Simulation summary

tetragonal ordered Ge$_{0.5}$Si$_{0.5}$O$_2$ [I-4], $\mathrm{In_{Si}}$ defect, 12.5% In doping
functional: HSE06 hybrid DFT
calculated width of the largest electronic gap close to E$_F$: 5.117 eV
calculated E$_{gap}$ (HOMO-LUMO): 0.708 eV
net μ$_{spin}$ per cell: 1 μ_B
largest atomic spin magnetic moment: 0.189 μ_B

tetragonal In$_5$NP$_4$ [I-4], $\mathrm{V_{In}}^{×}$ defect (next to 1 N), 30 atoms/cell
functional: HSE12s
calculated width of the largest electronic gap close to E$_F$: 0.474 eV
calculated E$_{gap}$ (HOMO-LUMO): 0.065 eV
net μ$_{spin}$ per cell: 1 μ_B
largest atomic spin magnetic moment: 0.105 μ_B

hexagonal LaSF [P6$_3$/mmc]
functional: HSE06 hybrid DFT
calculated width of the largest electronic gap close to E$_F$: 2.831 eV
calculated E$_{gap}$ (HOMO-LUMO): 2.831 eV
lab value: LaSF (P4/nmm): optical gap 2.8 eV (at an unstated temperature)

vacancy-ordered double perovskite TiRb$_2$Br$_6$, $\mathrm{Sb_{Ti}}$ defect, 1-in-4 replacement
functional: N12
remark: doubtful
calculated width of the largest electronic gap close to E$_F$: 0.629 eV

orthorhombic Mo$_3$WSe$_4$Te$_4$ [Pmm2], $\mathrm{V_{Se}}^{×}$ defect (next to 2 Mo and 1 W), 24 atoms/cell
functional: rev-vdW-DF2
calculated width of the largest electronic gap close to E$_F$: 0.256 eV
calculated E$_{gap}$ (HOMO-LUMO): 0.256 eV

YScAlInN4 [P2/m], neutral Y-on-Sc antisite, 32-atom cell
functional: DD-RSH-CAM
calculated width of the largest electronic gap close to E$_F$: 2.741 eV
calculated E$_{gap}$ (HOMO-LUMO): 2.741 eV

baddeleyite TiO$_2$, $\mathrm{Ge_{O}}$ defect (3-fold site), 12.5% Ge doping
functional: HSE06 hybrid DFT
calculated width of the largest electronic gap close to E$_F$: 1.689 eV
calculated E$_{gap}$ (HOMO-LUMO): 0.698 eV
lab value: undoped TiO2 (phase not stated): band gap 3.05 eV (at T above 800 K)

Li5ReN4 [Pmmn]
functional: HSE06 hybrid DFT
calculated width of the largest electronic gap close to E$_F$: 3.960 eV
calculated E$_{gap}$ (HOMO-LUMO): 3.960 eV